CHOF₃ [Cmc2₁, orthorhombic] was studied in r2SCAN+rVV10, where its calculated band gap equals 8.62 eV.
ZnBe₂O₃ [Imm2, orthorhombic] was studied in HSE, where its calculated band gap equals 5.18 eV.
Within HSE, Al₂Te₅ [I4/m, tetragonal] is found to have a calculated band gap of 1.79 eV.
SnSe₂ (tin diselenide) [I4̄2d, tetragonal] was studied in r2SCANh, where its calculated band gap equals 2.29 eV. Experimentally, SnSe2 (P-3m1) has a band gap of 1.03 eV.
Within r2SCANh, Zn10Si9As12P4Te4 [I-4] is found to have a calculated band gap of 1.93 eV.
Within HSE, AcHO [F-43m] is found to have a calculated band gap of 4.86 eV.
Ge₂SeS [Pmc2₁, orthorhombic] was studied in HSE, where its calculated band gap equals 1.38 eV. Measurements on Ge2SeS (alloy, Pnma) find a band gap of 1.28 eV (optical absorption).
Within HSE, BaCa₄Ge₂N₆ [C2/m, monoclinic] is found to have a calculated band gap of 3.26 eV.
Li₃Pd₂Tl₄ [P3̄m1, trigonal] was studied in r²SCAN, where its calculated band gap equals 0.00 eV.
Within r2SCAN+rVV10, ZrNb5 [P-3m1] is found to have a calculated band gap of 0.00 eV.
Within HSEsol, CdInAlSiP₄ [Pc, monoclinic] is found to have a calculated band gap of 2.10 eV.
SnGeTe₂ [R3m, rhombohedral] was studied in HSE, where its calculated band gap equals 0.39 eV.
Within r2SCAN+rVV10, Y₃Se₄ [C2/m, monoclinic] is found to have a calculated band gap of 0.00 eV.
Within HSE, Zr₃W₄N₁₂ [P4/nbm, tetragonal] is found to have a calculated band gap of 1.70 eV.
Within HSE, Tl₄Ge₇S₃ [P3̄m1, trigonal] is found to have a calculated band gap of 0.70 eV.
Ca2Bi2TiTa2O12 [Pc] was studied in HSE, where its calculated band gap equals 3.80 eV.
Sn₄TeSe₃ [Pm, monoclinic] was studied in HSE, where its calculated band gap equals 0.86 eV.
Within HSE, MgCdS₂ [I4̄2d, tetragonal] is found to have a calculated band gap of 3.22 eV.
CsDyS2 [R-3m] was studied in HSE (remark: 4f levels left out), where its calculated band gap equals 2.99 eV.
CuAu₂NbTeSe₃ [Cm, monoclinic] was studied in HSE, where its calculated band gap equals 1.57 eV.
Within rev-vdW-DF2, Sr2NbWO5N [Pmmm] is found to have a calculated band gap of 0.00 eV.
Within HSE, Ba₆Gd₂Te₃O₁₈ [P3̄, trigonal] is found to have a calculated band gap of 4.61 eV.
Within HSE, HgZnSiO₄ [I4̄, tetragonal] is found to have a calculated band gap of 2.79 eV.
Within r²SCAN, LiCuMn₇Te₁₂ [P3̄m1, trigonal] is found to have a calculated band gap of 0.00 eV.
Within DD-RSH-CAM with spin-orbit coupling, Sb₂S₅ (antimony pentasulfide) [P2₁/c, monoclinic] is found to have a calculated band gap of 1.86 eV.
Within HSE, X2-LSO is found to have a calculated band gap of 6.25 eV. Experimentally, it has an optical gap of 6.6 eV (8 K).
Within HSE, SnGe2Si [I-42d] is found to have a calculated band gap of 0.96 eV.
Cs5KTi2O7 [Pc] was studied in HSE, where its calculated band gap equals 4.92 eV.
Within HSE06+D3, NiCl₂ (nickel chloride) [P3̄m1, trigonal] is found to have a calculated band gap of 4.24 eV. In the lab, NiCl2 (R-3m) shows a band gap of 4.7 eV (single crystal, 100 K, photoconductivity).
InGa3As4 [I-42m] was studied in HSE, where its calculated band gap equals 0.99 eV. As measured, In0.25Ga0.75As (alloy, F-43m) has a band gap of 1.18 eV (film, strained on GaAs, optical measurement).
V₂O₅ (vanadium pentoxide) [Pmmn, orthorhombic] was studied in HSE, where its calculated band gap equals 3.73 eV. When it is measured, the optical gap is 2.38 eV (orthorhombic layered (Pmmn), optical reflectance).
Within DD-r2SCANH with spin-orbit coupling, CdGa₆As₄Se₄ [F4̄3m, cubic] is found to have a calculated band gap of 0.76 eV.